Computed values

Within PBE+D3, ordered Si3.5Ge1.5C2 in Cm, no. 8 (+3% strain along [001], no Poisson relaxation) is found to have an electronic DOS in a window of about ±0.4 eV centered on the Fermi energy of 0.138 states/eV per atom, a strain energy Es of 8.386 meV atom⁻¹ and a longitudinal stress in uniaxial tension (+) or compression (−) of 6.354 GPa. Within HSE06@PBE, ordered Ga0.75Al0.25N in Cm, no. 8 (ε_[001] = -1.5%, uniaxial) is found to have a calculated band gap of 3.73 eV. In experiments on Ga0.75Al0.25N (alloy, P63mc), the band gap is 3.95 eV (film, 106 nm, 300 K, spectroscopic ellipsometry). HgSnSeTe in P4/mmm (on the lattice of PbSnSeTe) was studied in PBEsol, where its electronic DOS in a window of about ±0.2 eV centered on the Fermi energy equals 0.399 states/eV per atom and its mean Fermi velocity ⟨vF⟩ equals 5.637 10⁵ m/s. Within PBEsol, ordered Hf0.5Zr0.5N in P4/mmm, no. 123 is found to have an elastic tensor component C13 of 108.8 GPa, an elastic tensor component C33 of 619.5 GPa, an elastic tensor component C44 of 124.2 GPa, a Poisson's ratio (Voigt–Reuss–Hill average) of 0.253, a speed of sound (longitudinal, polycrystalline) of 6.853 km/s and a transverse acoustic velocity vT in polycrystalline form of 3.940 km/s. ordered AlSb0.25As0.75 in P-43m, no. 215 (ε_[001] = -3%, uniaxial) was studied in CHGNet 0.3.0+D3(BJ) (machine-learned potential), where its average volume per atom equals 23.8 Å3/atom. Si2CO6 in C222, no. 21 was studied in vdW-DF2, where its average electron effective mass equals 0.74 m₀. Within r²SCAN, Pb2HfNbO6 in P4/mmm is found to have an electronic DOS in a window of about ±0.2 eV centered on the Fermi energy of 0.339 states/eV per atom. CoFeB in Fmmm, no. 69 (+1.6% equibiaxial strain in (100), other strain components zero) was studied in PBEsol, where its calculated band gap equals 0.00 eV.